Computed values

Ge, doped with 10^20.17 cm⁻³ Ga, grown at 900 °C by HSE (25% exact exchange in Si, 33% in Ge) defect energies in mass action (remark: in holes, at the solubility limit) → base-10 logarithm of the doping limit per cm³ 20.72
ThRu2Si2 (space group I4/mmm, no. 139) by GGA-PBE → volume 17.4 Å^3/atom
SiC: 4H-SiC with 1 N added, and 1 C and 1 Si removed, in charge state −1, structure 7d635b by our DFT code (PBEsol) → E_rel (start = 0) 3.23 eV
BeSiN2 (beryllium silicon nitride) (space group Pna2_1, no. 33) by r²SCAN → formation energy per atom -1.37 eV atom⁻¹
TiN: the TiN(001) surface with 1 Al and 2 H added, structure f88e4f by our DFT code (PBEsol) → E_rel (start = 0) -6.26 eV
LaCd3P3 (space group P63/mmc) by r2SCAN+rVV10 → formation energy per atom -0.66 eV atom⁻¹
⅔ F + ⅓ CN on Si(111) by our DFT code (LDA) → surface grafting energy -0.557 eV per site, ionisation potential 7.81 eV, electron affinity 7.34 eV
ZrO2: monoclinic ZrO2 with 1 C added and 3 O removed, in charge state −1, structure ccbadf by r²SCAN → E_rel (start = 0) -0.31 eV
PrNi2Si2 (space group I4/mmm, no. 139) by r²SCAN (remark: 4f moments left out) → net magnetization 0.00 μ_B/atom
chalcopyrite copper gallium disulfide by r2SCAN+rVV10 → formation energy per atom -0.71 eV atom⁻¹
C-polar 3C-SiC(111) surface with CCH, CN and H coverages of 1/3 ML each at a strain of +0.8% by GGA-PBEsol (remark: counted from the hydrogen-terminated face) → additional surface stress -0.749 N/m
rhombohedral barium titanium oxide by r2SCAN+rVV10 → net magnetization 0.00 μ_B/atom
chalcopyrite zinc silicon diarsenide (space group I-42d, no. 122) by r²SCAN → formation energy per atom -0.28 eV atom⁻¹; vs observed: formation enthalpy = -92.9 kJ/mol
Y2OsHg (space group Fm-3m, no. 225) by r2SCAN+rVV10 → volume 21.8 Å^3/atom
ScAs (scandium monoarsenide) (space group P6_3/mmc, no. 194) by r2SCAN+rVV10 → crystallographic density Dx 4.00 g cm⁻³, energy above the convex hull of competing phases 245 meV per atom, atomisation energy per atom 5.00 eV atom⁻¹, density of states at the Fermi level 0.05 per eV per atom; vs observed: ScAs (Fm-3m): cohesive energy = 227 kcal/mol (six-coordinate structure)
Cu2O with Mg impurities at 10^15 cm⁻³, grown at 650 °C under conditions corresponding to 0 on a scale from anion-poor (0) to anion-rich (1) by VASP (PBEsol) → log₁₀(p/cm⁻³) 19.69
AgCdInS3 (space group P1, no. 1) by r²SCAN → volume 24.9 Å^3/atom
Sm3Sc3IrPd2 (space group P-62m) by a learned potential, on a structure that the potential relaxed and DFT didn't → V_MLIP (MLIP-relaxed geometry, not DFT-relaxed) 22.75 Å^3/atom, formation energy from a machine-learning potential on its own relaxed structure without DFT relaxation -0.669 eV atom⁻¹, ML-potential decomposition energy (negative if stable, structure relaxed by the potential and not by DFT) 19 meV per atom
TaOF2 (space group Cmmm, no. 65), (001) surface plane, atoms: as cut by r2SCAN+rVV10 → IE (semilocal DFT) 6.55 eV, semilocal electron affinity χ = E_vac − EC 6.23 eV
β-lithium gallium oxide, (010) surface plane by r2SCAN+rVV10 → IE (semilocal DFT) 7.21 eV, semilocal electron affinity χ = E_vac − EC 3.26 eV
LaSn (space group Cmcm, no. 63) by GGA-PBE → net magnetization 0.00 μ_B/atom
zinc-blende aluminium phosphide, (110) surface plane by r2SCAN+rVV10 → ionization potential (same functional as the slab calculation) 5.96 eV, electron affinity calculated with the slab's functional 4.09 eV
Fe3Si4O10Cl2 (space group P-1, no. 2) by r2SCAN+U+rVV10 → formation energy per atom -2.46 eV atom⁻¹
C14 MgZn2 by GGA-PBEsol → formation energy per atom -0.15 eV atom⁻¹; vs observed: formation enthalpy = -32.7 kJ/mol (298 K, tin solution calorimetry)